HfZr2NiPd3As4 (space group Pm) | r2SCAN | principal component of the electric field gradient at the hafnium site 11.5 ×10²¹ V/m² | η_Q(Hf) 0.53 | magnitude of C_Q(Hf) 936 MHz | highest nuclear quadrupole resonance frequency of hafnium 195 MHz | principal component of the electric field gradient at the nickel site 4.26 ×10²¹ V/m² | η_Q(Ni) 0.26
Y2FeB10 (space group Pbam) | r2SCAN | principal component of the electric field gradient at the yttrium site 3.50 ×10²¹ V/m² | η_Q(Y) 0.47 | principal component of the electric field gradient at the iron site -0.85 ×10²¹ V/m² | η_Q(Fe) 0.83
monoclinic Hf2Mn4Al3C3 (space group C2/c) | r2SCAN | principal component of the electric field gradient at the hafnium site -4.65 ×10²¹ V/m² | η_Q(Hf) 0.19 | magnitude of C_Q(Hf) 379 MHz | highest nuclear quadrupole resonance frequency of hafnium 80.9 MHz
As (space group Cmce) | r2SCAN+rVV10 | principal component of the electric field gradient at the arsenic site -12.9 ×10²¹ V/m² | η_Q(As) 0.03 | magnitude of C_Q(As) 96.8 MHz | highest nuclear quadrupole resonance frequency of arsenic 48.4 MHz; vs measured: As (R-3m): quadrupole coupling 45.444 MHz (for As, for ⁷⁵As, at 298 K, by nuclear quadrupole resonance, on a polycrystal), NQR frequency 22.72 MHz (for As, for ⁷⁵As, at room temperature, by pulsed nuclear quadrupole resonance, on a powder)
tetragonal Zr3Pd2In (space group P4/mmm) | r2SCAN | principal component of the electric field gradient at the palladium site -1.13 ×10²¹ V/m² | η_Q(Pd) 0.00 | magnitude of C_Q(Pd) 18.0 MHz | highest nuclear quadrupole resonance frequency of palladium 5.39 MHz | principal component of the electric field gradient at the indium site -14.2 ×10²¹ V/m² | η_Q(In) 0.00
orthorhombic Y2NiRh2 (space group Immm) | r2SCAN | principal component of the electric field gradient at the yttrium site -4.63 ×10²¹ V/m² | η_Q(Y) 0.88 | principal component of the electric field gradient at the nickel site 1.26 ×10²¹ V/m² | η_Q(Ni) 0.56 | magnitude of C_Q(Ni) 4.93 MHz | highest nuclear quadrupole resonance frequency of nickel 2.59 MHz
trigonal AgNiFeF6 (space group P-31c) | r2SCAN+U | principal component of the electric field gradient at the iron site 1.92 ×10²¹ V/m² | η_Q(Fe) 0.00 | principal component of the electric field gradient at the fluorine site -7.00 ×10²¹ V/m² | η_Q(F) 0.42
orthorhombic CaCuAl (space group Pbcm) | r2SCAN | principal component of the electric field gradient at the calcium site 1.54 ×10²¹ V/m² | η_Q(Ca) 0.93 | magnitude of C_Q(Ca) 1.52 MHz | highest nuclear quadrupole resonance frequency of calcium 0.296 MHz | principal component of the electric field gradient at the copper site 2.45 ×10²¹ V/m² | η_Q(Cu) 0.83
nitrate of potash phase II | r2SCAN | principal component of the electric field gradient at the potassium site 1.03 ×10²¹ V/m² | η_Q(K) 0.11 | magnitude of C_Q(K) 1.50 MHz | highest nuclear quadrupole resonance frequency of potassium 0.750 MHz | principal component of the electric field gradient at the nitrogen site 0.017 ×10²¹ V/m² | η_Q(N) 0.95
monoclinic MgPdGa3 (space group P2_1/c) | r2SCAN | principal component of the electric field gradient at the magnesium site -0.98 ×10²¹ V/m² | η_Q(Mg) 0.53 | magnitude of C_Q(Mg) 4.71 MHz | highest nuclear quadrupole resonance frequency of magnesium 1.35 MHz | principal component of the electric field gradient at the palladium site 3.97 ×10²¹ V/m² | η_Q(Pd) 0.47
tetragonal ScMnPd14 (space group P4/mmm) | r2SCAN | principal component of the electric field gradient at the scandium site -0.43 ×10²¹ V/m² | η_Q(Sc) 0.00 | magnitude of C_Q(Sc) 2.30 MHz | highest nuclear quadrupole resonance frequency of scandium 0.493 MHz | principal component of the electric field gradient at the manganese site -0.10 ×10²¹ V/m² | η_Q(Mn) 0.00
orthorhombic Sc5VRu6 (space group Cmmm) | r2SCAN | principal component of the electric field gradient at the vanadium site 0.54 ×10²¹ V/m² | η_Q(V) 0.69 | magnitude of C_Q(V) 0.682 MHz | highest nuclear quadrupole resonance frequency of vanadium 0.139 MHz
Ca2Pd2In3 (space group C2/m) | r2SCAN | principal component of the electric field gradient at the calcium site -2.27 ×10²¹ V/m² | η_Q(Ca) 0.36 | magnitude of C_Q(Ca) 2.24 MHz | highest nuclear quadrupole resonance frequency of calcium 0.473 MHz | principal component of the electric field gradient at the palladium site 7.98 ×10²¹ V/m² | η_Q(Pd) 0.29
Mg4CoIn (space group Immm) | r2SCAN | principal component of the electric field gradient at the cobalt site 2.24 ×10²¹ V/m² | η_Q(Co) 0.21 | magnitude of C_Q(Co) 22.8 MHz | highest nuclear quadrupole resonance frequency of cobalt 4.85 MHz | principal component of the electric field gradient at the indium site 6.66 ×10²¹ V/m² | η_Q(In) 0.65
monoclinic C9H5CrFO3 (space group P2_1/c) | r2SCAN+rVV10 | principal component of the electric field gradient at the chromium site 3.81 ×10²¹ V/m² | η_Q(Cr) 0.18 | magnitude of C_Q(Cr) 13.8 MHz | highest nuclear quadrupole resonance frequency of chromium 6.95 MHz | principal component of the electric field gradient at the fluorine site 28.1 ×10²¹ V/m² | η_Q(F) 0.17
orthorhombic ScPdGe (space group Pnma) | r2SCAN | principal component of the electric field gradient at the scandium site -0.67 ×10²¹ V/m² | η_Q(Sc) 0.92 | magnitude of C_Q(Sc) 3.56 MHz | highest nuclear quadrupole resonance frequency of scandium 0.695 MHz | principal component of the electric field gradient at the palladium site 3.01 ×10²¹ V/m² | η_Q(Pd) 0.78
rhombohedral Rb3NpPu3Te8 (space group R-3m) | r2SCAN+rVV10 | principal component of the electric field gradient at the rubidium site -3.01 ×10²¹ V/m² | η_Q(Rb) 0.32 | magnitude of C_Q(Rb) 9.73 MHz | highest nuclear quadrupole resonance frequency of rubidium 4.94 MHz
Sn3Bi4 (space group P-43m) | r2SCAN+rVV10 | principal component of the electric field gradient at the tin site 2.48 ×10²¹ V/m² | η_Q(Sn) 0.00 | principal component of the electric field gradient at the bismuth site -6.89 ×10²¹ V/m² | η_Q(Bi) 0.00 | magnitude of C_Q(Bi) 70.3 MHz | highest nuclear quadrupole resonance frequency of bismuth 11.7 MHz
Ba2ZrF8 (space group Pnma) | r2SCAN | principal component of the electric field gradient at the zirconium site 5.03 ×10²¹ V/m² | η_Q(Zr) 0.66 | magnitude of C_Q(Zr) 21.4 MHz | highest nuclear quadrupole resonance frequency of zirconium 6.00 MHz
orthorhombic ZrRhCu (space group Cmcm) | r2SCAN | principal component of the electric field gradient at the zirconium site 4.65 ×10²¹ V/m² | η_Q(Zr) 0.22 | magnitude of C_Q(Zr) 19.8 MHz | highest nuclear quadrupole resonance frequency of zirconium 5.88 MHz | principal component of the electric field gradient at the rhodium site -5.15 ×10²¹ V/m² | η_Q(Rh) 0.25
tetragonal Co2Pt (space group I4/mmm) | r2SCAN | principal component of the electric field gradient at the cobalt site 1.91 ×10²¹ V/m² | η_Q(Co) 0.00 | magnitude of C_Q(Co) 19.4 MHz | highest nuclear quadrupole resonance frequency of cobalt 4.16 MHz
tetragonal Ba3GaO5 (space group I4/mcm) | r2SCAN | principal component of the electric field gradient at the gallium site -3.44 ×10²¹ V/m² | η_Q(Ga) 0.00 | magnitude of C_Q(Ga) 14.2 MHz | highest nuclear quadrupole resonance frequency of gallium 7.11 MHz
orthorhombic Ba2FeInO5 (space group Cmc2_1) | r2SCAN+U | principal component of the electric field gradient at the iron site 6.80 ×10²¹ V/m² | η_Q(Fe) 0.24 | principal component of the electric field gradient at the indium site 7.81 ×10²¹ V/m² | η_Q(In) 0.01 | magnitude of C_Q(In) 146 MHz | highest nuclear quadrupole resonance frequency of indium 24.3 MHz
FePt3 (space group Pmmn) | r2SCAN | principal component of the electric field gradient at the iron site -1.75 ×10²¹ V/m² | η_Q(Fe) 0.48
hexagonal YCr6P4 (space group P-6m2) | r2SCAN | principal component of the electric field gradient at the yttrium site -3.08 ×10²¹ V/m² | η_Q(Y) 0.15
Mn2FeMoO6 (space group P1) | r2SCAN+U | principal component of the electric field gradient at the iron site 4.20 ×10²¹ V/m² | η_Q(Fe) 0.35 | principal component of the electric field gradient at the molybdenum site 10.4 ×10²¹ V/m² | η_Q(Mo) 0.01 | magnitude of C_Q(Mo) 5.52 MHz | highest nuclear quadrupole resonance frequency of molybdenum 1.66 MHz
orthorhombic Rh3Te2 (space group Ibam) | r2SCAN | principal component of the electric field gradient at the tellurium site 11.9 ×10²¹ V/m² | η_Q(Te) 0.07
hexagonal Dy2Mn3Cu9P7 (space group P-6) | r2SCAN | principal component of the electric field gradient at the manganese site -1.02 ×10²¹ V/m² | η_Q(Mn) 0.67 | magnitude of C_Q(Mn) 8.10 MHz | highest nuclear quadrupole resonance frequency of manganese 2.26 MHz
monoclinic CoRuS4 (space group P2_1/c) | r2SCAN | principal component of the electric field gradient at the cobalt site -2.92 ×10²¹ V/m² | η_Q(Co) 0.47 | magnitude of C_Q(Co) 29.7 MHz | highest nuclear quadrupole resonance frequency of cobalt 6.21 MHz | principal component of the electric field gradient at the ruthenium site -3.31 ×10²¹ V/m² | η_Q(Ru) 0.62
orthorhombic Cs2ScGaSe4 (space group Fddd) | r2SCAN+rVV10 | principal component of the electric field gradient at the selenium site 23.0 ×10²¹ V/m² | η_Q(Se) 0.10
tetragonal Y2Ni4ZnP3 (space group P-4m2) | r2SCAN | principal component of the electric field gradient at the yttrium site -3.92 ×10²¹ V/m² | η_Q(Y) 0.50 | principal component of the electric field gradient at the zinc site -4.63 ×10²¹ V/m² | η_Q(Zn) 0.00 | magnitude of C_Q(Zn) 13.6 MHz | highest nuclear quadrupole resonance frequency of zinc 4.09 MHz
tetragonal ThTiAsO (space group P4/nmm) | r2SCAN | principal component of the electric field gradient at the oxygen site 0.76 ×10²¹ V/m² | η_Q(O) 0.09 | magnitude of C_Q(O) 0.474 MHz | highest nuclear quadrupole resonance frequency of oxygen 0.142 MHz